Calculations on Cd4ZnSe5 in Imm2 with DFT-PBE (remark: doubtful) yield an average electronic part of the relative permittivity of 7.906.
With DFT-PBEsol, we obtain for wurtzite ZnS in P63mc (+0.8% uniaxial strain along [11-20]) an E(ε) − E(0) of 0.317 meV atom⁻¹ and an applied uniaxial stress (σ > 0 for tension) of 0.746 GPa.
With DFT-PBE, we obtain for rhombohedral MgSnV3 in R-3m a maximum atom-resolved spin moment of 0.000 μB.
Calculations on HfMoN2 in P-6m2 with PET-OMAD-S (machine-learned potential) yield an elastic tensor component C44 of 150.1 GPa, a Poisson's ratio (Voigt–Reuss–Hill average) of 0.253, a polycrystalline P-wave velocity of 6.622 km s⁻¹, a polycrystalline shear wave velocity of 3.809 km s⁻¹ and a Debye temperature derived from elastic moduli of 572.2 K.
Calculations on In4PAs2Sb in Pmm2 with PET-OMat-S (machine-learned potential) yield a lowest ω_opt(Γ) (< 0 if imaginary) of 41.73 cm^-1.
With PET-MAD-S 1.6+D3(BJ) (machine-learned potential), we obtain for rhombohedral Mg6O7Zn in R-3m (ε_biax = +2.4% in the (0001) plane) an atomic volume of 9.6 Å3/atom.
Calculations on rhombohedral HgPb3S4 in R-3m with PET-MAD-S 1.6 (machine-learned potential) yield an elastic tensor component C11 of 34.95 GPa, an elastic tensor component C12 of 99.81 GPa, an elastic tensor component C13 of 46.91 GPa, an elastic tensor component C33 of 84.83 GPa and an elastic tensor component C44 of -42.57 GPa.
With optB88-vdW, we obtain for monoclinic Ag2CoCu in P2/m (ε_biax = +1.6% in the (010) plane) an electronic DOS in a window of about ±0.2 eV centered on the Fermi energy of 0.879 states/eV per atom, an average v_F of 3.041 10⁵ m/s, an electron spin polarization in an energy window around E_F of -65.66 % and a maximum atom-resolved spin moment of 1.529 μB.
With DFT-PBEsol, we obtain for BiRu2AsO6 in R3 a lattice constant a of 5.620 Å, a c-axis lattice parameter of 12.65 Å, a ρ_calc of 8.381 g/cm3, an avg. NN distance r_NN of 2.033 Å, a minimum first-shell coordination distance d_min of Bi of 2.351 Å and a maximum first-shell bond length around bismuth of 2.450 Å.
With DFT-PBE, we obtain for hexagonal Fe4HfV in P63/mmc a calculated E_g sampled on the k-grid (possibly larger than the full-zone gap, set to 0 when less than 0.1 eV) of 0.00 eV.
With MS2, we obtain for monoclinic CoNi3Si4Ti4 in Pm an electronic DOS in a window of about ±0.4 eV centered on the Fermi energy of 0.545 states/eV per atom.
With DFT (r2SCAN), we obtain for trigonal NiPtRu2 in P3m1 (ε_biax = -1% in the (0001) plane) an ε_zz (z normal to the (0001) plane) of 0.839 %.
Calculations on trigonal BLiSe2 in P3m1 (ε_biax = +3% in the (0001) plane) with MACE-MPA-0 (machine-learned potential) yield an atomic volume of 19.6 Å3/atom.
With DFT-PBEsol, we obtain for CoAs2 in Pnnm an atomic volume of 15.1 Å3/atom. Experiment gives CoAs2 (P21/c) a volume of 15.42 Å³/atom (diffraction).
Calculations on monoclinic Ag3I4Li in C2/m with DFT-PBE yield a ρ_calc of 5.994 g/cm3, an avg. NN distance r_NN of 3.056 Å, a lattice constant a of 14.39 Å, a b-axis length of 4.351 Å, a c-axis lattice parameter of 7.529 Å and a lattice angle β of the conventional cell of 99.93 °.
With MACE-MPA-0 (machine-learned potential), we obtain for orthorhombic GeO8SiZr2 in Cmmm an atomic volume of 11.0 Å3/atom.